{"compound": "cubic LAO", "space_group": "Pm-3m, #221", "system": "uniaxially strained by +2% along [110]", "experiment": "unstrained LaAlO3 (perovskite, R-3c): density = 6.532 g/cm³ (from unit-cell volume)", "method": "PBE", "volumetric mass density [g/cm3]": 6.336, "mean nearest-neighbour distance [Å]": 2.065, "d_min(La–first shell) [Å]": 2.692, "maximum first-shell La–neighbour separation r_max [Å]": 2.750, "average strain perpendicular to the loading direction [%]": -0.413}
{"compound": "tin (Sn)", "space_group": "Fd-3m, #227", "system": "under an applied pressure of 8 GPa", "experiment": "Sn (α (diamond cubic), Fd-3m) at ambient pressure: bulk modulus = 42.6 GPa", "method": "PET-MAD-S 1.6 (machine-learned potential)", "bulk modulus [GPa]": 77}
{"compound": "lanthanum niobate (LaNbO4)", "space_group": "P-4m2, #115", "experiment": "LaNbO4 (C2/c): volume = 13.95 Å³/atom (diffraction)", "method": "SevenNet-0+D3(BJ) (machine-learned potential)", "remark": "doubtful", "cell volume per atom [Å^3/atom]": 12.3}
{"compound": "gallium phosphide (GaP)", "space_group": "P6_3mc, #186", "system": "constrained to the InP lattice", "experiment": "unstrained GaP (F-43m): highest zone-centre phonon = 364.8 cm⁻¹ (far-infrared ellipsometry)", "method": "PBE", "remark": "without LO-TO splitting", "highest phonon wavenumber at q = 0 (without LO–TO splitting) [cm⁻¹]": 264}
{"compound": "In8P7As", "space_group": "Cm, #8", "system": "(010) in-plane biaxial strain of -2%", "method": "r2SCAN", "CBM effective mass [m₀]": 0.07}
{"compound": "SrCaSn2O6", "space_group": "I-42m, #121", "method": "MACE-MPA-0 (machine-learned potential)", "remark": "without LO-TO splitting", "highest phonon wavenumber at q = 0 (without LO–TO splitting) [cm⁻¹]": 726}
{"compound": "SbVO4", "space_group": "I-4m2, #119", "method": "PBEsol", "remark": "not the ground state", "cell volume per atom [Å^3/atom]": 12.4}
{"compound": "Mg2WGeO6", "space_group": "R3, #146", "method": "PBE", "volumetric mass density [g/cm3]": 5.819, "mean nearest-neighbour distance [Å]": 1.991, "lattice parameter a [Å]": 5.365, "cell length c [Å]": 13.77, "average nearest-neighbor distance at the 6-coordinate W site [Å]": 1.955}
{"compound": "NaLiIn2Te2", "space_group": "P-3m1, #164", "method": "PBE", "cell volume per atom [Å^3/atom]": 30.2}
{"compound": "trigonal tellurium", "space_group": "P3_221, #154", "system": "uniaxially strained by +2.4% along [0001]", "experiment": "unstrained Te (P3121): volume = 34.00 Å³/atom (diffraction)", "method": "r2SCAN", "cell volume per atom [Å^3/atom]": 35.9}
{"compound": "PbSrRu2O6", "space_group": "Imm2, #44", "method": "SevenNet-l3i5 (machine-learned potential)", "formation energy [eV/atom]": -1.35}
{"compound": "SnSiO4", "space_group": "F-43m, #216", "method": "PBE", "remark": "doubtful", "direction-averaged hole mass mh (harmonic mean) [m₀]": 2.118}
{"compound": "GePbCSn", "space_group": "Pmm2, #25", "method": "AM05", "cell volume per atom [Å^3/atom]": 23.5}
{"compound": "Y2Sc5N7", "space_group": "Immm, #71", "system": "applied [010]–[001] shear of +4.5%", "method": "PBEsol", "mean nearest-neighbour distance [Å]": 2.254, "d_min(Sc–first shell) [Å]": 2.219, "maximum first-shell Sc–neighbour separation r_max [Å]": 2.337}
{"compound": "Sn3Si", "space_group": "P-4m2, #115", "method": "HSE06", "computed VBM–CBM gap [eV]": 0.27}
{"compound": "SrCaScReO6", "space_group": "F-43m, #216", "method": "PBEsol", "net magnetic moment μ [μB/atom]": 0.07}